{"formula": "trigonal Hg3ZnS3Se", "sg": "P3m1, trigonal", "case": "using the Cd3ZnS3Se cell parameters", "xc": "HSE06", "calculated band gap [eV]": 0.54}
{"formula": "tetragonal SrMgSi3", "sg": "I-4m2, tetragonal", "xc": "HSE06", "calculated band gap [eV]": 0.00}
{"formula": "tetragonal Zn2CdAl2", "sg": "I4/mmm, tetragonal", "case": "using the Zn2InAl2 cell parameters", "xc": "HSE06", "calculated band gap [eV]": 0.00}
{"formula": "tetragonal ScTe", "sg": "P4/nmm, tetragonal", "xc": "HSE06", "calculated band gap [eV]": 0.00}
{"formula": "monoclinic Sr2ZnCdO2Te2", "sg": "Cm, monoclinic", "xc": "DD-r²SCANH", "calculated band gap [eV]": 3.07}
{"formula": "Pb3SnS4", "sg": "Amm2", "xc": "PBEsol", "calculated band gap [eV]": 0.72}
{"formula": "YScGe2", "sg": "Pm", "xc": "HSE06", "calculated band gap [eV]": 0.00}
{"formula": "trigonal In4NAs3", "sg": "P3m1, trigonal", "case": "under 6 GPa", "xc": "HSE06", "calculated band gap [eV]": 0.00}
{"formula": "trigonal ordered TiTa0.5Nb1.5", "sg": "P3m1, trigonal", "case": "using the Ti2TaW3 cell parameters", "xc": "PBEsol", "calculated band gap [eV]": 0.00}
{"formula": "Li2O", "sg": "P42/mnm", "xc": "HSE12s", "calculated band gap [eV]": 5.49, "observed": "Li2O (Fm-3m): band gap = 8.0 eV"}
{"formula": "Pb2HgSn3Se6", "sg": "C2/m", "xc": "rSCAN", "calculated band gap [eV]": 0.25}
{"formula": "WHfNbO6", "sg": "P312", "case": "on the lattice of WHfTiO6", "xc": "PBEsol", "calculated band gap [eV]": 0.00}
{"formula": "orthorhombic ordered Hf0.25Zr0.75Au2", "sg": "Immm, orthorhombic", "xc": "HSE06", "calculated band gap [eV]": 0.00}
{"formula": "rhombohedral Al3BP4", "sg": "R3m, rhombohedral", "case": "using the Al3BAs4 cell parameters", "xc": "HLE17", "calculated band gap [eV]": 1.15}
{"formula": "trigonal MgCd2S3", "sg": "P3m1, trigonal", "case": "biaxial ε∥ = -1%, (0001) plane", "xc": "HISS", "calculated band gap [eV]": 2.97}
{"formula": "tetragonal BaCu2GaGe", "sg": "I-4m2, tetragonal", "xc": "HSE06", "calculated band gap [eV]": 0.00}
{"formula": "tetragonal MnTe", "sg": "I-4m2, tetragonal", "xc": "PBEsol+DMFT", "calculated band gap [eV]": 2.35, "observed": "MnTe (P63/mmc): band gap = 1.3 eV (approximate)"}
{"formula": "orthorhombic InGaSTe", "sg": "Pmn21, orthorhombic", "xc": "HSE06", "calculated band gap [eV]": 1.77}
{"formula": "SiGe4C", "sg": "P3m1", "case": "+2.25% uniaxial strain along [1-100], other dimensions held", "xc": "OFR2", "calculated band gap [eV]": 0.00}
{"formula": "TaTiGe", "sg": "P-62m", "xc": "TM", "calculated band gap [eV]": 0.00}
{"formula": "hexagonal NaLuO2", "sg": "P63/mmc, hexagonal", "xc": "HSE06", "calculated band gap [eV]": 5.27}
{"formula": "orthorhombic In3Al2P3As2", "sg": "Imm2, orthorhombic", "case": "(001) plane strained biaxially by +2%, remaining dimensions unchanged", "xc": "r2SCAN", "calculated band gap [eV]": 1.10}
{"formula": "tetragonal V8Au", "sg": "I4/mmm, tetragonal", "case": "biaxial ε∥ = -1%, (001) plane", "xc": "r2SCAN", "calculated band gap [eV]": 0.00}
{"formula": "orthorhombic GaAl2NP2", "sg": "Imm2, orthorhombic", "case": "under 6 GPa", "xc": "HSE06", "calculated band gap [eV]": 1.29}
{"formula": "trigonal NaLiCdO2", "sg": "P3m1, trigonal", "case": "(11-20) plane strained biaxially by +3%, remaining dimensions unchanged", "xc": "r²SCAN+D4", "calculated band gap [eV]": 1.35}
{"formula": "Mg3MoAs4", "sg": "Pmn21", "xc": "HSE06", "calculated band gap [eV]": 0.97}
{"formula": "orthorhombic LiMgGaO3", "sg": "Imm2, orthorhombic", "xc": "r2SCAN", "calculated band gap [eV]": 4.25}
{"formula": "CuCd2GaTe4", "sg": "I-42m", "xc": "HSE06", "calculated band gap [eV]": 1.32}
{"formula": "AuAlSeS", "sg": "P2", "xc": "r2SCAN", "calculated band gap [eV]": 1.00}
{"formula": "tetragonal ordered Mg0.25Zn0.75O", "sg": "I-42m, tetragonal", "case": "under uniaxial strain of -0.5% in the [100] direction", "xc": "GW (G0W0@HSE06)", "calculated band gap [eV]": 3.80, "observed": "Mg0.25Zn0.75O (alloy, P63mc): band gap = 3.83 eV (film, optical absorption)"}
{"formula": "orthorhombic Ca2Mg2Au4AlGa", "sg": "C222, orthorhombic", "xc": "SCAN", "calculated band gap [eV]": 0.00}
{"formula": "rhombohedral K2PbSe2O8", "sg": "R-3m, rhombohedral", "case": "biaxial ε∥ = -0.8%, (11-20) plane", "xc": "LDA", "calculated band gap [eV]": 3.55}